First-principles data

r2SCAN meta-GGA run on LaCuS2 (P3m1) finished: volume = 22.8 Å³/atom [observed: LaCuS2 (P21/c): volume = 20.70 Å³/atom (diffraction)]
SevenNet-0 (machine-learned potential) run on bismuth cuprate (P4/ncc) (remark: not the ground state) finished: volume = 15.5 Å³/atom [observed: volume = 14.96 Å³/atom (30 K, diffraction)]
r2SCAN meta-GGA run on bismuth oxyselenide (I4/mmm) finished: volume = 18.6 Å³/atom [observed: volume = 18.49 Å³/atom (diffraction)]
DFT (PBEsol) run on KLi2Sb (R3m) finished: volume = 29.7 Å³/atom
HSE06 hybrid DFT run on Zr2NbVN4 (Pmm2) finished: volume = 10.7 Å³/atom
DFT (PBEsol) run on Mg3WN3 (Cmcm) finished: volume = 11.4 Å³/atom
HSE06 hybrid DFT run on Rb4Pd2Se3S (Cm) finished: volume = 29.0 Å³/atom
PET-MAD-S 1.6 (machine-learned potential) run on GeSi2 (I41/amd), external pressure of 0.5 GPa finished: volume = 20.8 Å³/atom
HSE06 hybrid DFT run on Ba2SrRuO6 (I4/m) (remark: not the ground state) finished: volume = 15.4 Å³/atom
HSE06 hybrid DFT run on NiCo5 (P2/m) finished: volume = 11.8 Å³/atom
r2SCAN meta-GGA run on SrK2SiS3Se (P1) finished: volume = 26.7 Å³/atom
HSE06 hybrid DFT run on Sn4As7N (R3) finished: volume = 22.2 Å³/atom
r2SCAN meta-GGA run on ZrAu3 (I4/mmm) finished: volume = 18.3 Å³/atom
r2SCAN meta-GGA run on RbK2Cu3As2 (R-3m) finished: volume = 25.0 Å³/atom
r2SCAN meta-GGA run on Mg3Cd (Fm-3m) finished: volume = 21.5 Å³/atom
r2SCAN meta-GGA run on Mo2Si3C5 (R3m), -1.5% uniaxial deformation along [0001] finished: volume = 11.3 Å³/atom
r2SCAN meta-GGA run on magnesium metastannate (Cmcm) finished: volume = 10.8 Å³/atom
DFT-LDA run on TiRh2In (Fm-3m) finished: volume = 14.9 Å³/atom
PET-OMAD-S (machine-learned potential) run on Pb2CGe (R3m) finished: volume = 24.5 Å³/atom
MACE-MPA-0 (machine-learned potential) run on RuNi2Ga3 (P4/mmm) finished: volume = 13.0 Å³/atom
SG4 run on Ga2Al2As3Sb (C2) finished: volume = 24.1 Å³/atom
WC run on La3P2S (Immm) finished: volume = 26.3 Å³/atom
DFT (PBEsol) run on MnFeNi4Cu2N2 (I4/mmm) (remark: not the ground state) finished: volume = 10.2 Å³/atom
HSE06 hybrid DFT run on TaNb3V4Al4 (Pmm2), -0.5% equibiaxial strain in (001) finished: volume = 15.3 Å³/atom